{"formula": "RuPtPd2Si4", "sg": "Pm", "xc": "BLYP", "near-Fermi-level density of states (DOS, window half-width ≈ 0.2 eV) [states/eV per atom]": 0.408}
{"formula": "MoS₂", "case": "2D sheet", "xc": "r2SCAN meta-GGA", "conduction band minimum below the vacuum level [eV]": 4.45}
{"formula": "Li4InGe", "sg": "P-6m2", "xc": "PET-MAD-S 1.6 (machine-learned potential)", "G_H [GPa]": 14.01, "Hill-averaged Young's modulus [GPa]": 36.61, "single-crystal elastic constant C11 [GPa]": 71.94, "single-crystal elastic constant C12 [GPa]": 21.85, "single-crystal elastic constant C13 [GPa]": 3.49, "single-crystal elastic constant C33 [GPa]": 82.65}
{"formula": "fluoroperovskite CaCsF₃", "xc": "GGA-PBEsol", "conduction-band effective mass [m0]": 0.45}
{"formula": "B-Ta2O5", "sg": "C2/c", "case": "+0.75% biaxial strain in the (010) plane", "xc": "HSE06@PBE", "computed band-gap energy [eV]": 4.92, "experiment": "unstrained Ta2O5 (phase not stated): band gap 3.9 eV"}
{"formula": "monoclinic Ga₃InPAs₃", "sg": "Pm, monoclinic", "case": "ε_[010] = -0.75%, uniaxial", "xc": "DFT-LDA", "remark": "doubtful: the gap is so narrow that the bands may be crossed or inverted", "computed minimum direct band gap [eV]": 0.029}
{"formula": "cubic TiTe", "sg": "F4̄3m, cubic", "xc": "r2SCAN meta-GGA", "largest atomic spin magnetic moment [Bohr magnetons]": 1.629}
{"formula": "SnGeO4", "sg": "Cmmm", "xc": "PET-OMat-S (machine-learned potential)", "lowest zone-center optical phonon frequency (negative if imaginary) [cm-1]": 94.85}
{"formula": "trigonal ZnHgMgTe₃", "sg": "P3m1, trigonal", "case": "(0001) in-plane biaxial strain of -3%", "xc": "MACE-MPA-0 (machine-learned potential)", "average volume per atom [Å³/atom]": 32.4}
{"formula": "orthorhombic Au₂CsBr₃", "sg": "Cmcm, orthorhombic", "case": "in the unit cell of CsAu₂I₃", "xc": "HSE06@PBE", "computed band-gap energy [eV]": 2.44}
{"formula": "zinc-blende SnC", "sg": "F4̄3m, cubic", "xc": "GGA-PBE", "average volume per atom [Å³/atom]": 16.4}
{"formula": "4H-SiC", "case": "(0001) in-plane biaxial strain of -3%", "xc": "MEAM (force field)", "average volume per atom [Å³/atom]": 9.9, "experiment": "unstrained SiC (51-layer polytype, R3m): volume 10.34 Å³/atom (diffraction)"}
{"formula": "rhombohedral H₂TaNbO₆", "sg": "R3̄, rhombohedral", "xc": "mBJ", "hole effective mass m_h* harmonically averaged over directions [m0]": 0.965}
{"formula": "trigonal NiCoRu₂", "sg": "P3m1, trigonal", "xc": "MACE-MPA-0 (machine-learned potential)", "single-crystal elastic constant C44 [GPa]": 103.7, "Hill-averaged Poisson ratio": 0.271, "longitudinal wave speed c_L in a polycrystal [km/s]": 6.123, "aggregate shear-wave velocity V_S [km/s]": 3.431, "elastic Debye temperature θ_D [K]": 488.1}
{"formula": "hexagonal GaS", "case": "initial space group P63/mmc", "xc": "optB88-vdW", "average volume per atom [Å³/atom]": 22.3, "experiment": "volume 21.57 Å³/atom (diffraction)"}
{"formula": "CuSe2", "sg": "Pnnm", "xc": "GGA-PBE", "average volume per atom [Å³/atom]": 20.0, "experiment": "volume 19.43 Å³/atom (diffraction)"}
{"formula": "WMn", "sg": "Pm-3m", "xc": "GGA-PBE", "remark": "not the ground state; doubtful: it includes the strain energy of another functional's geometry", "ΔE relative to Cmmm [meV/atom]": 3.55}
{"formula": "Ga3PAs2", "sg": "P3m1", "xc": "PBEsol+D3(BJ)", "average volume per atom [Å³/atom]": 21.6}
{"formula": "monoclinic ZrCl₄", "sg": "P2/c, monoclinic", "xc": "HSE03", "computed band-gap energy [eV]": 4.58}
{"formula": "orthorhombic ordered Hf₀.₅Zr₀.₅O₂", "sg": "Pmmn, orthorhombic", "case": "ε_[010] = +1%, uniaxial", "xc": "GGA-PBE", "a-axis lattice constant [angstrom]": 3.644, "lattice parameter b [angstrom]": 3.586, "c-axis lattice parameter [angstrom]": 10.49, "ρ [g/cm3]": 8.086, "mean NN distance [angstrom]": 2.076, "minimum first-shell coordination distance d_min of Zr [angstrom]": 2.071}
{"formula": "PtO2", "case": "sheet", "xc": "DFT-LDA", "E_vac − E_VBM [eV]": 7.10}
{"formula": "MgTaNbO6", "sg": "P-421m", "xc": "optB86b-vdW", "hole effective mass m_h* harmonically averaged over directions [m0]": 2.075}
{"formula": "trigonal ordered Mg₀.₂₅Hg₀.₇₅O", "sg": "P3m1, trigonal", "xc": "MACE-MPA-0 (machine-learned potential)", "remark": "without LO-TO splitting", "highest optical phonon frequency at Γ [cm-1]": 550}
{"formula": "hcp Ti", "case": "(0001) in-plane biaxial strain of -2.4%", "xc": "GGA-PBE", "average volume per atom [Å³/atom]": 16.9, "experiment": "unstrained Ti (P63/mmc): volume 17.66 Å³/atom (diffraction)"}
{"formula": "zinc-blende Si₀.₅Ge₀.₅", "xc": "GW (G0W0@PBE)", "computed minimum direct band gap [eV]": 2.873}
{"formula": "rhombohedral ordered Sn₀.₂₅Si₀.₂₅Ge₀.₅", "sg": "R3m, rhombohedral", "xc": "GGA-PBEsol", "formation energy [eV/atom]": 0.08}
{"formula": "GaAl3P3As", "sg": "R3m", "case": "+3% uniaxial strain along [0001]", "xc": "GGA-PBEsol", "a-axis lattice constant [angstrom]": 3.876, "c-axis lattice parameter [angstrom]": 39.37, "ρ [g/cm3]": 3.098, "mean NN distance [angstrom]": 2.393, "minimum first-shell coordination distance d_min of P [angstrom]": 2.383, "longest P–neighbour distance in the first coordination sphere [angstrom]": 2.409}
{"formula": "cubic ZrTiCaBaO₆", "sg": "F4̄3m, cubic", "case": "in the unit cell of SrCaTiZrO₆", "xc": "r2SCAN meta-GGA", "remark": "doubtful", "hole effective mass m_h* harmonically averaged over directions [m0]": 1.223}
{"formula": "monoclinic Ni₃PdGe₂Si₂", "sg": "Pm, monoclinic", "case": "(001) in-plane biaxial strain of -1%", "xc": "GGA-PBE", "average volume per atom [Å³/atom]": 13.6}
{"formula": "Cd4TeSeS2", "sg": "Cm", "xc": "SevenNet-l3i5 (machine-learned potential)", "lowest zone-center optical phonon frequency (negative if imaginary) [cm-1]": 30.86}
{"formula": "monoclinic HfSi₂GeO₈", "sg": "Cm, monoclinic", "xc": "SevenNet-0 (machine-learned potential)", "average volume per atom [Å³/atom]": 10.9}
{"formula": "rhombohedral Zn₂CdMgO₄", "sg": "R3m, rhombohedral", "xc": "MACE-MPA-0+D3(BJ) (machine-learned potential)", "bulk modulus K [GPa]": 117}